First-principles data

wurtzite GaN (P63mc), -2.4% uniaxial strain along [1-100] / r²SCAN / a-axis lattice constant: 3.139 Å / c-axis length: 5.211 Å / ρ_calc: 6.155 g/cm³ / ⟨dNN⟩: 1.934 Å / min. Ga–1NN distance: 1.934 Å / d_max from Ga to its first coordination shell: 1.954 Å [experimental value: unstrained GaN (wurtzite, P63mc): a = 3.188, c = 5.183 Å, density 6.1 g/cm³ (300 K)]
stannite-type Cu2CdSnTe4, -0.8% uniaxial strain along [001] / r²SCAN / a-axis lattice constant: 6.273 Å / c-axis length: 12.27 Å / ρ_calc: 5.973 g/cm³ / ⟨dNN⟩: 2.643 Å / min. Te–1NN distance: 2.584 Å / d_max from Te to its first coordination shell: 2.838 Å [experimental value: unstrained Cu2CdSnTe4 (I-42m): a = 6.2 Å; unstrained Cu2CdSnTe4 (tetragonal, I-42m): density 6.1318 g/cm³ (calculated from lattice parameters, X-ray diffraction)]
rhombohedral YPd2Al (R-3m, #166) / r²SCAN / a-axis lattice constant: 4.383 Å / c-axis length: 13.58 Å / ρ_calc: 7.247 g/cm³ / ⟨dNN⟩: 2.684 Å
tetragonal In4As2PSb (I-4, #82), -1% biaxial strain in the (001) plane / r²SCAN / a-axis lattice constant: 6.109 Å / c-axis length: 12.46 Å / ρ_calc: 5.443 g/cm³ / ⟨dNN⟩: 2.623 Å / min. In–1NN distance: 2.581 Å / d_max from In to its first coordination shell: 2.784 Å
trigonal Hf2NbC3 (P-3m1, #164) / r²SCAN / a-axis lattice constant: 3.240 Å / c-axis length: 7.943 Å / ρ_calc: 11.17 g/cm³ / ⟨dNN⟩: 2.283 Å
V3Mo2 (R-3m), -2.25% uniaxial strain along [0001] / r²SCAN / a-axis lattice constant: 4.280 Å / c-axis length: 13.30 Å / ρ_calc: 8.142 g/cm³ / ⟨dNN⟩: 2.611 Å / min. Mo–1NN distance: 2.606 Å / d_max from Mo to its first coordination shell: 2.646 Å
rhombohedral KSmSe2 (R-3m, #166) / GGA-PBEsol / a-axis lattice constant: 4.271 Å / c-axis length: 22.45 Å / ρ_calc: 4.880 g/cm³ / ⟨dNN⟩: 3.009 Å / min. Sm–1NN distance: 2.911 Å / d_max from Sm to its first coordination shell: 2.911 Å
Cs2MoF5 (P4/mmm), -1.5% biaxial strain in the (001) plane / HSE (remark: not the ground state) / a-axis lattice constant: 6.655 Å / c-axis length: 4.180 Å / ρ_calc: 4.098 g/cm³ / ⟨dNN⟩: 2.321 Å / min. F–1NN distance: 2.031 Å / d_max from F to its first coordination shell: 2.090 Å